Calculated properties

| compound | symmetry | case | method | remark | result | experimental value |
|---|---|---|---|---|---|---|
| AuOBr | No. 14 | - | r²SCAN+D4 | - | net magnetic moment μ 0.0 Bohr magnetons per atom | - |
| CaUO4 | R-3m | temperature: 300 | r²SCAN | - | r2SCAN BTE 4ph share of heat-carrying phonon scattering at T = 300 K 4 %; phonon mean-free-path at a normalised accumulated thermal conductivity of 0.5 at 300 K (Peierls–Boltzmann equation, r²SCAN) 20.2 nm | - |
| NaAlGe | No. 129 | - | r²SCAN+rVV10 | - | largest principal value of the plasma frequency tensor 1.64 eV; plasma frequency spread Δωp (max − min) 1.32 eV | - |
| CuBe₄As₃ | No. 73 | - | HSE06 | - | calculated energy band gap 1.1 eV | - |
| C14 ErMg₂ | - | - | PBEsol, at 300 K with vibrations | - | finite-temperature volume V at 300 K (DFT-PBEsol, vibrations included) 25.16 Å3/atom | volume = 25.20 Å³/atom (diffraction) |
| SrBi₇ | No. 221 | - | r²SCAN | - | width of the transparency window above the lowest plasmon 0.00 eV; spectral width of the hyperbolic region 0.00 eV; chroma 3; CIELAB lightness 98; CIE a* -1; yellowness (b*) 3 | - |
| LiCu2Zn3 | P-3m1 | - | PBEsol, quasi-harmonic to first order | - | orientationally averaged linear TEC α at T = 300 K (GGA-PBEsol) 20.5 ×10⁻⁶ K⁻¹; PBEsol Grüneisen parameter γ at 300 K 2.01; PBEsol temperature derivative of pressure at constant volume at 300 K 6.18 MPa/K | - |
| α-PbO2-type germanium(IV) oxide | - | - | r²SCAN | without LO-TO splitting | ω_max(Γ) 821 cm-1 | GeO2 (rutile-type, P42/mnm): highest zone-centre phonon = 873 cm⁻¹ (300 K, micro-Raman spectroscopy) |
| Sb₃AsO₆ | No. 1 | - | r²SCAN | - | electronic contribution to the dielectric constant 4.44 | - |
| NbSe₂Br₂ | No. 12 | element: Se | r²SCAN, with a core hole | - | average Se 3d5/2 core-electron binding energy (CEBE) in the core-hole approach 54.71 eV; ΔEB of Se 3d5/2 (max − min over sites) 0.03 eV | - |
| B1 lead monoselenide | - | - | r²SCAN+rVV10 | - | calculated energy band gap 0.6 eV | band gap = 0.26 eV (295 K, optical absorption edge) |
| SrLaBr₅ | No. 9 | - | DD-r²SCANH with spin-orbit coupling | - | difference between the lowest direct and fundamental band gaps (E_dir − Eg) in DD-r2SCANH 0.17 eV | - |
| BaZn₂P₂ | No. 139 | - | HSE06 | - | calculated min. direct gap 1.00 eV | - |
| RbBa₂LuSi₂O₈ | No. 15 | - | r²SCAN | - | r2SCAN full-QHA average linear CTE at 300 K 12.2 ×10⁻⁶ K⁻¹; percentage of the positive CTE contribution offset by negative-Grüneisen modes at 300 K (r2SCAN) 0.0 %; r2SCAN mismatch in average coefficient of linear thermal expansion at 300 K against a target of 17 × 10⁻⁶/K 5.5 ×10⁻⁶ K⁻¹ | - |
| Cu₂ZnGa₂Se₅ | No. 5 | - | HSE06 | - | formation energy per atom -0.7 eV per atom | - |
| defect chalcopyrite CdGa2Se4 | I-4 | - | r²SCAN+rVV10 with independent particles and r²SCAN+rVV10's gap, where absorption reaches 1 per μm | - | photon energy at which the absorption coefficient reaches 1 μm⁻¹ 2.01 eV | - |
| LiTi₂Al₃ | No. 65 | - | GGA-PBEsol | - | formation energy per atom -0.3 eV per atom | - |
| Ca3CuCd5 | P-3m1 | - | GGA-PBEsol | - | formation energy per atom -0.3 eV per atom | - |
| CsNd2CuSe4 | Cmcm | - | GGA-PBEsol | - | minimum phonon frequency over Γ-point optical modes and cell-doubling zone-boundary modes (PBEsol) 20 cm-1 | - |
| PtGa₂HfSe₆ | No. 156 | temperature: 300 | Boltzmann equation in PET-MAD, on a structure that the potential relaxed and DFT didn't | - | average lattice thermal conductivity at 300 K from the Boltzmann transport equation with a machine-learned potential 12.50 W m-1 K-1; largest principal value of the lattice thermal conductivity tensor at 300 K (machine learning interatomic potential, phonon BTE) 18.60 W m-1 K-1; smallest principal value of the MLIP-based BTE lattice thermal conductivity tensor at 300 K 0.31 W m-1 K-1; κL anisotropy (max/min) at 300 K from the phonon BTE with an ML potential 60.63; isotropic average of κl at 300 K in the absence of isotopic disorder (MLFF-based Boltzmann transport calculation) 13.02 W m-1 K-1; average phonon linewidth-to-frequency ratio at 300 K from the Boltzmann transport equation with a machine-learned interatomic potential 1.3 % | - |
| YBiCu₂S₄ | No. 10 | - | r²SCAN | - | average volume per atom 21 Å3/atom | - |
| SrAu | No. 221 | - | r²SCAN, from the optical spectrum | - | intraband plasma energy ħω_p 6.18 eV | - |
| Li3O(NO2) | Amm2 | - | r²SCAN | - | net magnetic moment μ 0.0 Bohr magnetons per atom | - |
| Ba₃Ta₂S₈ | No. 10 | - | HSE06 | - | calculated min. direct gap 1.56 eV | - |
| MgCu2-type SrAl₂ | - | - | r²SCAN | - | average volume per atom 23 Å3/atom | - |
| LiCu₃HfTe₄ | No. 215 | - | r²SCAN+rVV10 | - | average volume per atom 25 Å3/atom | - |
| ZrNbTlC | No. 186 | - | r²SCAN | - | formation energy per atom -0.6 eV per atom | - |
| Li₄TiGeO₆ | No. 8 | - | r²SCAN, at 300 K with vibrations | - | vibrationally corrected r²SCAN volume at 300 K 11.04 Å3/atom | - |
| SrSb₃ | No. 221 | - | r²SCAN+rVV10, from the optical spectrum | - | intraband plasma energy ħω_p 7.15 eV | - |
| AsTeI | No. 11 | - | r²SCAN+D4 | - | electron DOS mass 0.51 mₑ; minimum interband spacing to the next-higher band over near-edge electron states 0.71 eV; smallest principal value of the conduction-band effective mass tensor 0.20 mₑ; electron effective mass in the heaviest direction 0.75 mₑ; vertical energy gap from the conduction band edge to the next band up 0.87 eV; m*_DOS,h 3.35 mₑ | - |
| Lu₂In₄O₉ | No. 165 | - | r²SCAN | - | CBM effective mass 0.29 mₑ | - |
| NdNi₄B | No. 191 | - | r²SCAN | - | mass density 8.57 g/cm^3; formation energy ΔEcp relative to the most competing phases -16 meV per atom; electronic DOS g(EF) 0.38 per eV per atom | - |